crystal  space group  case  theory  mean atomic volume [Å³ per atom]  experimental value
SrSnO$_{3}$  Imma  -  MACE-MPA-0+D3(BJ) (machine-learned potential)  13.5  SrSnO3 (Pnma): volume 13.07 Å³/atom (diffraction)
La$_{2}$ScAlO$_{6}$  R$\bar{3}$  (0001)-plane biaxial strain: -1.6%  PBEsol  11.7  -
TaMoPt$_{2}$  Pmm2  -  MACE-MPA-0 (machine-learned potential)  15.8  -
MoNbCo$_{6}$  P$\bar{6}$m2  -  PBEsol  11.3  -
NbMo$_{2}$Se$_{4}$  C2/m  +2% uniaxial strain parallel to [001]  SevenNet-l3i5 (machine-learned potential)  20.2  -
cubic BAs  F$\bar{4}$3m  -  GFN1-xTB (tight binding)  13.1  volume 13.63 Å³/atom (diffraction)
CsCl-type TiRu  -  -  LDA  13.8  volume 14.42 Å³/atom (diffraction)
Ga$_{3}$AlAs$_{2}$Bi$_{2}$  Pm  -  PBE  28.4  -
SrAuSi3  I4mm  -  revPBE+D3(BJ)  18.7  -
WMoSe4  P-6m2  -  rVV10  21.4  -
BaB6  Pm-3m  -3.6% biaxial strain in the (110) plane  PBE+D3(BJ)  10.4  unstrained BaB6 (Pm-3m): volume 11.11 Å³/atom (diffraction)
cubic K$_{2}$SnBr$_{6}$  Fm$\bar{3}$m  (001)-plane biaxial strain: -1.6%  PBEsol  31.8  -
ordered Si$_{0.5}$Sn$_{0.5}$  Pmma  -2% uniaxial strain parallel to [010]  PBE  27.3  -
CoNi$_{3}$Si$_{8}$  C2/m  -  PBEsol  12.8  -
Cs$_{2}$PbZnBr$_{6}$  Pmm2  -  r2SCAN  37.1  -
MnCoNi$_{4}$Al$_{4}$  P4mm  (001)-plane biaxial strain: +3%  SevenNet-0 (machine-learned potential)  12.1  -
L10 VIr  P4/mmm  -0.75% biaxial strain in the (001) plane  PET-OMat-S (machine-learned potential)  13.8  unstrained VIr (P4/mmm): volume 14.00 Å³/atom (diffraction)
PbAsO3  Fm-3m  -  AM05  12.4  -
Ruddlesden-Popper Sr2SnO4  I4/mmm  -  PBEsol  14.8  -
SnPbGe$_{2}$  P$\bar{4}$m2  -  PET-OMAD-S (machine-learned potential)  30.1  -
YNi2B2Ge  I4/mmm  -  PET-OMat-S (machine-learned potential)  13.4  -
Sc2LuAlO6  P-6m2  at 3 GPa  PBEsol  11.6  -
Ag$_{2}$PdSn  Pm  (100)-plane biaxial strain: -0.5%  PBEsol  17.3  -
AgPt$_{3}$Au$_{2}$  C2  (001)-plane biaxial strain: +0.8%  r2SCAN  16.4  -
SnGe  I-4m2  at 4 GPa  PET-OMAD-S (machine-learned potential)  21.4  -
Na$_{2}$CaNI  P4/mmm  -1.5% uniaxial strain parallel to [100]  PBE  23.1  -
CrSBr  Pmmn  -  rev-vdW-DF2  22.0  -
FeRu$_{3}$Zn$_{2}$Si$_{2}$  I4mm  -  MACE-MPA-0 (machine-learned potential)  13.0  -
CsKSnCl$_{6}$  P4/nmm  -  PBEsol  29.0  -
EuCO3  R3m  at 6 GPa  PBE  11.9  -
Ca2ZrTiO6  P4mm  -  PBEsol  12.8  -
RbAu$_{3}$O$_{2}$  P$\bar{3}$m1  -  PBEsol  23.6  -